{"compound": "Pb3Ge5", "space_group": "R3m", "system": "on the lattice of Sn3Ge5", "method": "DFT-r2SCAN", "calculated band gap Eg [eV]": 0.0}
{"compound": "YCo2P2", "space_group": "I4/mmm, tetragonal", "method": "DFT-PBEsol", "magnetization M [μB/atom]": 0.2}
{"compound": "Fe3Co3PdNi5", "space_group": "Pmm2, orthorhombic", "method": "SOGGA", "N(E) within ~0.4 eV of EF [states/eV per atom]": 0.847, "spin polarization near the Fermi level [%]": -52.79, "maximum spin magnetic moment on a single atom [Bohr magnetons]": 2.841}
{"compound": "Ca3SnGe5P6", "space_group": "Cm, monoclinic", "method": "DFT (LDA)", "N(E) within ~0.4 eV of EF [states/eV per atom]": 0.118}
{"compound": "TaW4", "space_group": "I4/m", "method": "MS-B86bl", "N(E) within ~0.2 eV of EF [states/eV per atom]": 0.363}
{"compound": "C2Cl16Si6", "space_group": "P-1, triclinic", "method": "HSE06+D3", "length of lattice vector a [angstrom]": 8.656, "b lattice parameter [angstrom]": 9.121, "lattice parameter c [angstrom]": 9.259, "volumetric mass density [g/cc]": 2.010, "mean nearest-neighbor separation [angstrom]": 1.987, "shortest Si nearest-neighbour distance [angstrom]": 1.910}
{"compound": "ZnNi2Br6", "space_group": "P-31m, trigonal", "method": "HLE16", "magnetization M [μB/atom]": 0.4}
{"compound": "C7H3F2N", "space_group": "P21/m", "system": "at 1 GPa", "lab value": "C7H3F2N (P21/m) at ambient pressure: volume = 11.80 Å³/atom (172 K, diffraction)", "method": "PET-OMAD-S+D3(BJ) (machine-learned potential)", "average volume per atom [Å3/atom]": 10}
{"compound": "rock salt SnTe", "lab value": "formation enthalpy = -60.7 kJ/mol (298 K)", "method": "PBEsol+SOC", "remark": "doubtful: it includes the strain energy of another functional's geometry", "ΔHf [eV per atom]": -0.3}
{"compound": "MgCdZn2S4", "space_group": "I-42m, tetragonal", "method": "TASK", "harmonic mean of the directional hole effective masses [m_0]": 0.568}
{"compound": "Ba3Mg2Cu2Bi4", "space_group": "P-3m1, trigonal", "method": "vdW-DF2", "average volume per atom [Å3/atom]": 36}
{"compound": "Cd2SnSiAs4", "space_group": "I-42m, tetragonal", "method": "DFT-r2SCAN", "N(E) within ~0.2 eV of EF [states/eV per atom]": 0.054}
{"compound": "BaSrRhH5", "space_group": "Imm2, orthorhombic", "system": "uniaxially strained by +2.4% along [100], zero transverse strain", "method": "MS2", "calculated band gap Eg [eV]": 0.6}
{"compound": "InB6N4As3", "space_group": "Imm2, orthorhombic", "system": "(010) in-plane biaxial strain of -2.4%, no out-of-plane cell relaxation", "method": "GFN1-xTB (tight binding)", "N(E) within ~0.4 eV of EF [states/eV per atom]": 0.067}
{"compound": "Nb6FeAl2", "space_group": "P-62m", "method": "DFT-PBEsol", "ΔHf [eV per atom]": -0.2}
{"compound": "C4O2Se4", "space_group": "P21/c, monoclinic", "method": "r2SCAN+D3(BJ)", "electron effective mass [m_0]": 2.33}